HSE06+D3(BJ) predicts that Ga4TeSe2S [Cm] has a calculated bandgap of 1.5 eV. HSE06 hybrid DFT gives CuMgBa [P4/nmm] (using the BaMgAu cell parameters) a calculated bandgap of 0.0 eV. DFT-LDA predicts that Ca4Zn [I4/m] has a calculated bandgap of 0.0 eV. When SnHgCu2S4 (I-42m) is measured, the band gap is 0.83 eV (powder, UV/Vis/NIR diffuse reflectance). HSE06 hybrid DFT gives stannite SnHgCu2S4 a calculated bandgap of 0.8 eV.